First-principles data

According to revPBE+D3, rock-salt TiC (Fm-3m) has a bulk elastic modulus of 271 GPa. As measured, TiC (Fm-3m) has a bulk modulus of 240 GPa.
According to PBE, orthorhombic diruthenium trisilicide has an E_f of -0.62 eV atom⁻¹.
At the r2SCAN+D4 level, cobalt thiophosphate (CoPS₃) (C2/m, #12) shows a lattice parameter a of 5.871 Å, a b-axis lattice constant of 10.209 Å, a length of lattice vector c of 6.641 Å and a ∠(a, c) of 107.40 °. Measurements on CoPS3 (C2/m) find a = 5.899, b = 10.214, c = 6.666 Å (298 K, synchrotron powder XRD, on the paper's own axes).
At the HSE06 level, stibnite diantimony trisulfide (Pnma, #62) shows a cell volume per atom of 26.4 Å³/atom. In experiments on Sb2S3 (Pnma), the volume is 24.30 Å³/atom (diffraction).
According to r2SCAN+D4, Heusler Mn₂VAl has a cell volume per atom of 13.7 Å³/atom.
According to B3LYP, tetragonal thallium indium selenide (geometry optimized at the r²SCAN+rVV10 level) has a theoretical band gap of 1.59 eV. Experimentally, it has a band gap of 1.22 eV (single crystal, 300 K, indirect).
At the r2SCAN+D3 level, orthorhombic yttrium(III) fluoride shows a lattice parameter a of 6.373 Å, a b-axis lattice constant of 6.846 Å and a length of lattice vector c of 4.354 Å. Experimentally, it has a = 6.367, b = 6.858, c = 4.393 Å (orthorhombic beta-YF3 type, 293 K, Pnma setting, X-ray diffraction, on the paper's own axes).
At the HSE06 level, AgBiP2Se6 (R-3) shows a theoretical smallest direct gap of 2.41 eV. In the lab, it shows a smallest direct gap of 1.67 eV (20 K, micro-thermoreflectance).
According to r2SCAN, niningerite (magnesium monosulfide) has a shear modulus (isotropic average) of 57.5 GPa, a polycrystalline Young's modulus E of 139 GPa, a ν_iso of 0.209, an elastic constant C11 of 151 GPa, an elastic constant C12 of 44.0 GPa and an elastic constant C13 of 44.0 GPa.
At the B3LYP level, Ru2Ge3 (P-4c2) shows a theoretical smallest direct gap of 1.16 eV. When Ru2Ge3 (P-4c2) is measured, the band gap is 0.34 eV (tetragonal high-temperature phase, high-temperature phase, gap derived from resistivity, resistivity vs temperature).
According to revTPSS, rutile CrO2 (P42/mnm) has a lattice parameter a of 4.415 Å and a length of lattice vector c of 2.920 Å. In the lab, it shows a = 4.42 Å (rutile).
According to B3LYP, orthorhombic cupric telluride (remark: it relaxed far from the starting structure) has a lattice parameter a of 3.288 Å, a b-axis lattice constant of 4.163 Å and a length of lattice vector c of 10.824 Å. Measurements on it find a = 3.149, b = 4.086, c = 6.946 Å (on the paper's own axes).
According to HSEsol, Na₂CdSnS₄ (C2, #5) has a cell volume per atom of 26.1 Å³/atom.
At the vdW-DF-cx level, Mg2Pb (Fm-3m) shows a bulk elastic modulus of 38 GPa. Experiment gives it a bulk modulus of 38.6 GPa.
According to MS2, rocksalt calcium monoselenide (Fm-3m, #225) has a lattice parameter a of 5.928 Å. Measurements on CaSe (Fm-3m) find a = 5.91 Å (rocksalt).
According to rVV10, Na₂Ga₂GeS₆ (Fdd2, #43) has a theoretical smallest direct gap of 2.27 eV. Experiment gives Na2Ga2GeS6 (Fdd2) a band gap of 3.29 eV (orthorhombic).
According to r2SCAN+D4, A15 Mo3Si (Pm-3n) has a bulk elastic modulus of 271 GPa.
According to r2SCANh, β-FeSe (P4/nmm) has a theoretical smallest direct gap of 1.54 eV.
At the vdW-DF3-opt2 level, NaCl-type terbium(III) nitride shows a bulk elastic modulus of 170 GPa. Experiment gives it a bulk modulus of 176 GPa (high-pressure X-ray powder diffraction to 43 GPa).
At the LDA level, zinc-blende ZnSe (F-43m) (remark: of the electrons alone, at long wavelengths) shows an optical refractive index of 2.74 and a Δn of 0.000. In experiments on ZnSe (F-43m), the refractive index is 2.4 (infrared).
According to LDA, thiospinel CuV₂S₄ has a μ_spin(Cu) of 0.00 Bohr magnetons and a μ_spin(V) of 0.31 Bohr magnetons.
According to rVV10, spinel ZnGa2O4 (Fd-3m) has a shear modulus (isotropic average) of 75.7 GPa, a polycrystalline Young's modulus E of 197 GPa, a ν_iso of 0.304, an elastic constant C11 of 230 GPa, an elastic constant C12 of 136 GPa and an elastic constant C13 of 136 GPa. When it is measured, the Young's modulus is 227 GPa (polycrystal).
At the r2SCAN level, C40 NbSi2 (P6222) shows a lattice parameter a of 4.793 Å and a length of lattice vector c of 6.577 Å. Experiment gives it a = 4.795, c = 6.589 Å (CrSi2 type).
At the PBE0 level, sodium iodide (NaI) (Fm-3m, #225) shows a theoretical band gap of 5.33 eV. When it is measured, the band gap is 5.9 eV (at an uncertain temperature).
At the PBE0 level, tetragonal calcium wolframate shows an ion-clamped dielectric constant of 3.39. Experiment gives it an electronic permittivity of 3.65 (scheelite, in the basal plane).
According to PBEsol, β-magnesium molybdate has an E_f of -2.34 eV atom⁻¹. Measurements on MgMoO4 (C2/m) find a formation enthalpy of -1400.4 kJ/mol (monoclinic, 298 K).
According to r2SCAN, In4Te3 (Pnnm) has an E_f of -0.40 eV atom⁻¹. As measured, In4Te3 (Pnnm) has a formation enthalpy of -235.5 kJ/mol (powder, 298.15 K, bomb calorimetry of the reaction with Te to InTe).
At the HSE06+D3 level, CuSe3Br (Pmna) shows a shear modulus (isotropic average) of 17.2 GPa, a polycrystalline Young's modulus E of 43.0 GPa, a ν_iso of 0.251, an elastic constant C11 of 78.9 GPa, an elastic constant C12 of 14.8 GPa and an elastic constant C13 of 26.0 GPa.
According to RPBE, titanium aluminium carbide 312 (Ti₃AlC₂) (P6₃/mmc, #194) has a longitudinal elastic wave velocity of 8.72 km s⁻¹, a transverse acoustic velocity of 5.45 km s⁻¹ and a θ_Debye of 759 K. In the lab, it shows a longitudinal speed of sound of 8880 m/s (312 MAX phase), a transverse speed of sound of 5.44 km/s (polycrystal, ultrasonic pulse-echo) and a Debye temperature of 760 K (from elastic constants, elastic measurements).
According to PBE, Na2SiO3 (Cmc21) has an E_f of -2.34 eV atom⁻¹. Experiment gives it a formation enthalpy of -1554.9 kJ/mol (298 K).
At the PBE+D3 level, perovskite potassium trifluorocuprate(II) (I4/mcm, #140) (remark: the highest polar mode's) shows a transverse optical phonon frequency at the Γ point of 459 cm^-1.
At the r2SCAN+D4 level, NaYbP₂S₆ (P-1, #2) shows a cell volume per atom of 22.0 Å³/atom.